As measured, GaN (P63mc) has a highest zone-centre phonon of 692 cm⁻¹ (300 K, inelastic x-ray scattering). wurtzite gallium(III) nitride in P6₃mc, no. 186 was studied in GFN1-xTB (tight binding) (remark: without LO-TO splitting), where its highest Γ-point phonon frequency equals 462 1/cm.
TiNbNO3 in P21 (on the lattice of ZrNbNO3) was studied in DFT (PBEsol) (remark: without LO-TO splitting), where its highest Γ-point phonon frequency equals 776 1/cm.
1T-chromium ditelluride in P3̄m1, no. 164 was studied in optB88-vdW (remark: without LO-TO splitting), where its highest Γ-point phonon frequency equals 218 1/cm.
tetragonal Co₂NiAg in I4/mmm, no. 139 was studied in EAM (force field) (remark: without LO-TO splitting), where its highest Γ-point phonon frequency equals 259 1/cm.
Within CHGNet 0.3.0 (machine-learned potential), rhombohedral MnTi₂SnO₆ in R3, no. 146 (remark: without LO-TO splitting) is found to have a highest Γ-point phonon frequency of 683 1/cm.
Within DFT (PBEsol), cubic HfIn₃N₄ in Pm3̄m, no. 221 (remark: without LO-TO splitting) is found to have a highest Γ-point phonon frequency of 464 1/cm.
rhombohedral ordered Ba₀.₅Sr₀.₅ZrO₃ in R3m, no. 160 was studied in rigid-ion Morse (force field) (remark: doubtful; without LO-TO splitting), where its highest Γ-point phonon frequency equals 956 1/cm.
Within PBE+D3, cubic Cu₄NH in P4̄3m, no. 215 (biaxial ε∥ = +2.4%, (001) plane) (remark: without LO-TO splitting) is found to have a highest Γ-point phonon frequency of 1350 1/cm.
Ru3Co6Ag5 in P3m1 was studied in SevenNet-0 (machine-learned potential) (remark: without LO-TO splitting), where its highest Γ-point phonon frequency equals 322 1/cm.
trigonal ordered Cd₀.₅Hg₀.₅Se in P3m1, no. 156 was studied in MACE-MPA-0+D3(BJ) (machine-learned potential) (remark: without LO-TO splitting), where its highest Γ-point phonon frequency equals 171 1/cm.
B2 CoAl in Pm-3m was studied in DFT-LDA (remark: without LO-TO splitting), where its highest Γ-point phonon frequency equals 351 1/cm.
Within DFT (PBEsol), CoAgAl2 in P4/mmm (-2% biaxial strain in the (001) plane) (remark: without LO-TO splitting) is found to have a highest Γ-point phonon frequency of 343 1/cm.
Within MACE-MPA-0 (machine-learned potential), cubic Ce₃InO in Pm3̄m, no. 221 (remark: without LO-TO splitting) is found to have a highest Γ-point phonon frequency of 332 1/cm.
Within MACE-MPA-0 (machine-learned potential), MnTaP2 in P-3m1 (remark: without LO-TO splitting) is found to have a highest Γ-point phonon frequency of 307 1/cm.
Experiment gives Cs2SnCl6 (Fm-3m) a highest zone-centre phonon of 308 cm⁻¹ (vacancy-ordered double perovskite, powder, Raman spectroscopy). Within DFT (PBEsol), vacancy-ordered double perovskite cesium hexachlorostannate(IV) (remark: without LO-TO splitting) is found to have a highest Γ-point phonon frequency of 292 1/cm.
rhombohedral sodium lutetium sulfide (NaLuS₂) in R3̄m, no. 166 (under uniaxial strain of +3% in the [11̄00] direction) was studied in DFT (PBEsol) (remark: without LO-TO splitting), where its highest Γ-point phonon frequency equals 278 1/cm.
Within DFT (PBEsol), rhombohedral Al₂NP in R3m, no. 160 (+2% uniaxial deformation along [11̄00], cell otherwise fixed) (remark: without LO-TO splitting) is found to have a highest Γ-point phonon frequency of 633 1/cm.
tetragonal TaRhCo₂ in P4/mmm, no. 123 (biaxial ε∥ = +0.75%, (100) plane) was studied in DFT (PBE) (remark: without LO-TO splitting), where its highest Γ-point phonon frequency equals 241 1/cm.
Within PET-OMAD-S (machine-learned potential), Cu3Au-type PdCu₃ (under biaxial strain of +2% in the (111) plane, other dimensions fixed) (remark: without LO-TO splitting) is found to have a highest Γ-point phonon frequency of 227 1/cm.
In experiments on unstrained GaSe (γ, R3m), the highest zone-centre phonon is 307.4 cm⁻¹ (single crystal, 298 K, A1 mode, Raman scattering). Within MACE-MPA-0+D3(BJ) (machine-learned potential), gamma-gallium(II) selenide in R3m, no. 160 (biaxial ε∥ = -0.75%, (0001) plane) (remark: without LO-TO splitting) is found to have a highest Γ-point phonon frequency of 296 1/cm.
Measurements on unstrained SiC (3C (zinc blende), F-43m) find a highest zone-centre phonon of 797.5 cm⁻¹ (292 K, FTIR reflectance). Within Tersoff (force field), 3C-silicon carbide in F4̄3m, no. 216 (under biaxial strain of +1% in the (111) plane, other dimensions fixed) (remark: without LO-TO splitting) is found to have a highest Γ-point phonon frequency of 977 1/cm.
monoclinic Sc₂Y₂Al₃N₇ in Cm, no. 8 was studied in PET-OMAD-S (machine-learned potential) (remark: without LO-TO splitting), where its highest Γ-point phonon frequency equals 731 1/cm.
Measurements on unstrained SrTiO3 (cubic perovskite, Pm-3m) find a highest zone-centre phonon of 546.1 cm⁻¹ (single crystal, 300 K, FTIR reflectivity). cubic strontium titanium oxide (under uniaxial strain of -2% in the [110] direction) was studied in r2SCAN+rVV10 (remark: without LO-TO splitting), where its highest Γ-point phonon frequency equals 572 1/cm.
Within PBE+D3(BJ), orthorhombic AuScF₄ in Cmmm, no. 65 (remark: without LO-TO splitting) is found to have a highest Γ-point phonon frequency of 491 1/cm.
Within DFT-LDA, rhombohedral magnesium germanium nitride (MgGeN₂) in R3m, no. 160 (biaxial ε∥ = -2%, (0001) plane) (remark: doubtful; without LO-TO splitting) is found to have a highest Γ-point phonon frequency of 860 1/cm.
tetragonal LaYAl₂O₆ in P4/mmm, no. 123 was studied in DFT (PBE) (remark: without LO-TO splitting), where its highest Γ-point phonon frequency equals 765 1/cm.
Within SevenNet-0 (machine-learned potential), rhombohedral ordered CoGe₀.₆₂₅Si₀.₃₇₅ in R3, no. 146 (remark: without LO-TO splitting) is found to have a highest Γ-point phonon frequency of 376 1/cm.
trigonal CdBe₅Se₆ in P3m1, no. 156 was studied in PET-OMAD-S (machine-learned potential) (remark: without LO-TO splitting), where its highest Γ-point phonon frequency equals 561 1/cm.
Within MACE-MPA-0 (machine-learned potential), orthorhombic CoNiCu₂ in Cmmm, no. 65 (remark: without LO-TO splitting) is found to have a highest Γ-point phonon frequency of 262 1/cm.
When CuBr (F-43m) is measured, the highest zone-centre phonon is 138 cm⁻¹ (single crystal, 80 K, Raman). γ-cuprous bromide in F4̄3m, no. 216 was studied in rev-vdW-DF2 (remark: without LO-TO splitting), where its highest Γ-point phonon frequency equals 126 1/cm.
Within DFT (PBEsol), CaPt2Cd in Fm-3m (remark: without LO-TO splitting) is found to have a highest Γ-point phonon frequency of 236 1/cm.
In the lab, Sb2Te3 (rhombohedral, R-3m) at ambient pressure shows a highest zone-centre phonon of 165 cm⁻¹ (Raman spectroscopy). Within PET-OMAD-S+D3(BJ) (machine-learned potential), Sb2Te3 in R-3m (at 8 GPa) (remark: without LO-TO splitting) is found to have a highest Γ-point phonon frequency of 190 1/cm.